DFT results

r2SCAN meta-GGA gives CoRuCu (space group P3m1) a theoretical density of 10.15 g/cm3, a decomposition energy (negative if stable) of 151 meV per atom, a cohesive energy of 4.82 eV per atom and a DOS at the Fermi level of 0.83 per eV per atom.

r2SCAN+rVV10 predicts that CsCuTe (space group P213) has a theoretical density of 5.61 g/cm3 and a cohesive energy of 3.12 eV per atom.

r2SCAN meta-GGA predicts that Y3BiO7 (space group Cmcm) has a V/N of 13.8 Å^3/atom.

the study of doping limits (r2SCAN, against HSE06's band edges) predicts that GeSi (space group R-3m) has an E_pin(p-type) − E_VBM of -1.74 eV and an EC − EF at the n-type doping limit of -0.97 eV.

r2SCAN meta-GGA predicts that the (010) facet of CaSn (space group Cmcm) (remark: on (010), nearest to Ca) has a r2SCAN dissociative adsorption energy of NH3 (adjacent fragments) of -0.67 eV.

r2SCAN meta-GGA gives Sr2BeWO6 (space group Fm-3m) a theoretical density of 6.90 g/cm3, a decomposition energy (negative if stable) of 132 meV per atom and a cohesive energy of 6.06 eV per atom.

r2SCAN meta-GGA predicts that Ba8Bi2O11 (space group P21/c) has a net magnetization of 0.00 μB per atom.

r2SCAN+rVV10 gives Sr16Ge3As2Te7 (space group P1) a V/N of 33.3 Å^3/atom.

HSE06 hybrid DFT predicts that V14Mo14O76Se (space group R3) has a theoretical band gap in the presence of spin-orbit coupling of 1.39 eV.

r2SCAN meta-GGA gives Ba5Al12SnO24 (space group P3) a net magnetization of 0.00 μB per atom.

r2SCAN meta-GGA predicts that Sr2Rh3 (space group R-3m) has a formation enthalpy of -0.09 eV per atom.

r2SCAN+rVV10 predicts that TcAs2 (space group Im-3m) has a V/N of 16.3 Å^3/atom.

r2SCAN+rVV10 gives In2Sn2Te3 (space group R-3m) a shear modulus G of 24 GPa and an E of 59 GPa.

GW (G₀W₀@r2SCAN) gives Zn3V2O8 (space group P21/c) a theoretical band gap of 5.31 eV. Experiment gives Zn3V2O8 (Cmce) a band gap of 2.96 eV (powder, UV-vis absorption edge with integrating sphere).

r2SCAN+rVV10 predicts that BaRu2Sb2 (space group I4/mmm) has a net magnetization of 0.00 μB per atom.

HSE06 hybrid DFT gives CsZn4Ga5Te3Se3S6 (space group P1) a theoretical band gap of 3.00 eV.

r2SCAN+rVV10 predicts that LiCu2Cd2In3Se8 (space group Pmm2) has a bulk modulus of 52 GPa.

G₀W₀@r2SCAN gives GaAlAs2 (space group Pna21) (start: r²SCAN) a smallest direct quasiparticle gap from G0W0 on top of r2SCAN of 2.20 eV and an energy difference between the lowest direct and fundamental quasiparticle gaps (G₀W₀, r²SCAN starting point) of 0.00 eV.

r2SCAN meta-GGA predicts that the (010) facet of Sc2Zr3CoNi4Sn5 (space group C2) has a specific surface energy of 1.61 J/m².

r2SCAN meta-GGA predicts that Sc3Hf2B4N3 (space group P63/mmc) has a theoretical density of 7.47 g/cm3, a decomposition energy (negative if stable) of 67 meV per atom, a cohesive energy of 6.89 eV per atom and a DOS at the Fermi level of 0.18 per eV per atom.

r2SCAN meta-GGA predicts that Heusler Pd2HfSn (space group Fm-3m) has a theoretical density of 12.03 g/cm3, a decomposition energy (negative if stable) of 58 meV per atom, a cohesive energy of 5.17 eV per atom and a DOS at the Fermi level of 0.37 per eV per atom.

r2SCAN+rVV10 gives Ta2Co2GaSb (space group P-4m2) a shear modulus G of 105 GPa and an E of 267 GPa.

HSE06 hybrid DFT predicts that WMoSe4 (space group Ama2) has a theoretical minimum direct band gap of 1.70 eV. Experimentally, WMoSe4 (alloy, P63/mmc) has a smallest direct gap of 1.6 eV (80 K, reflectance).

r2SCAN meta-GGA gives interstitial N in Ti3Si2 (space group P6322) a binding energy of a single interstitial N atom of 4.14 eV, a volume change on inserting one N atom of -2.2 Å³ and a change in total magnetic moment of the cell on adding one N atom of -0.79 μB.

r2SCAN meta-GGA gives EuZn7Ni8(CN)32 (space group C2) a V/N of 17.2 Å^3/atom.

r2SCAN meta-GGA predicts that Hf18Si11N31 (space group P-62m) has a net magnetization of 0.00 μB per atom.

r2SCAN meta-GGA gives Fe9Al (space group P4/nmm) a theoretical band gap of 0.00 eV.

r2SCAN meta-GGA predicts that the (101) facet of LuFeB2 (space group Pnma) has a specific surface energy of 2.00 J/m².

r2SCAN+D4 gives Sc2S3 (space group R-3m) a bulk modulus of 37 GPa.

r2SCAN+U gives Rb5CuPu6Cl36 (space group R3) (remark: the magnetic order is undecided) a net magnetization of 0.12 μB per atom.

r2SCAN meta-GGA gives GeSiS4 (space group I-4) a formation enthalpy of -0.57 eV per atom.

r2SCAN meta-GGA gives V2Mo2O11 (space group Pmmn) a theoretical density of 3.86 g/cm3, a decomposition energy (negative if stable) of 36 meV per atom and a cohesive energy of 5.68 eV per atom.